Simulation summary

| Crystal | Symmetry | System | Functional | Remark | Result | observed |
|---|---|---|---|---|---|---|
| CaBrCl | No. 10 | superlattice with 1/1 periodicity | DFT (r2SCAN) | - | atomic volume 31 Å^3/atom | - |
| FeCoPt | No. 107 | - | DFT-PBE | - | total magnetic moment per atom 1.6 μ_B/atom | - |
| SnPbSSe | No. 156 | superlattice with 1/1 periodicity | DFT-PBEsol | - | atomic volume 27 Å^3/atom | - |
| VSnSe4 | P2/m | - | PBE+D3(BJ) | - | enthalpy of formation -0.4 eV/atom | - |
| In2AlPSb2 | I-4m2 | - | PET-MAD-S 1.6 (machine-learned potential) | - | enthalpy of formation -0.3 eV/atom | - |
| CuI | - | sheet, parallel bilayer, I-on-Cu stacking | HSE03 | - | CBM depth below vacuum 2.5 eV | - |
| wurtzite GaN | P63mc | - | PET-OMAD-S (machine-learned potential) | - | atomic volume 11 Å^3/atom | volume 11.52 Å³/atom (diffraction) |
| ordered Mo0.5W0.5N | No. 156 | superlattice with 2/2 periodicity | optB88-vdW | - | average DOS within approximately ±0.4 eV of the Fermi level 0.391 states/eV per atom | - |
| fcc Co | - | - | DFT (r2SCAN) | - | total magnetic moment per atom 1.9 μ_B/atom | saturation moment per atom 1.7 μB (close-packed cubic) |
| TaNbCTe | No. 44 | - | DFT-PBEsol | doubtful: it includes the strain energy of another functional's geometry | enthalpy of formation 0.0 eV/atom | - |
| Mn3Fe3Sn2 | No. 187 | - | DFT-PBEsol | - | average DOS within approximately ±0.4 eV of the Fermi level 0.902 states/eV per atom; electron spin polarization in an energy window around EF 13.65 %; maximum local spin moment 1.875 μ_B | - |
| ordered Cd0.25Hg0.25Zn0.5S | No. 156 | superlattice with 2/2 periodicity | PET-MAD-S 1.6+D3(BJ) (machine-learned potential) | - | atomic volume 22 Å^3/atom | - |